Compound; Space group; Case; Method; Calculated band-gap energy [eV]; experiment
Hg2ZnSeTe2; Imm2; -; HSE; 0.35; -
ordered Rb2Se0.5Te0.5; R-3m; -; HLE16; 3.19; -
intermetallic LaIrNi; Imma; -; HSE; 0.00; -
Cs2SeI4; I4/mmm; ε_biax = +1.5% in the (001) plane; HSE; 2.36; -
rubidium silver fluoride RbAgF6; R-3m; at p = 1.5 GPa; HSE; 3.51; -
scandium indium aluminum nitride ScInAl2N4; C2/m; -; BLYP; 1.99; -
cesium mercury indium chloride CsHgInCl6; P312; -; GGA-PBEsol; 2.87; -
ordered Ba0.2Ca0.8O; C2/m; -; HSE; 4.64; -
monoclinic ZrO2; P21/c; -; HSE; 5.18; band gap 5.3 eV
indium scandium aluminum nitride In2ScAl2N5; R3m; lattice fixed to that of In2GaAl2N5; AM05; 1.28; -
ordered Mg0.75Zn0.25O; P3m1; +1.5% biaxial (0001) strain at constant perpendicular cell length; GGA-PBEsol; 1.99; -
InAl; P21/m; on the lattice of InSn; BEEF-vdW; 0.00; -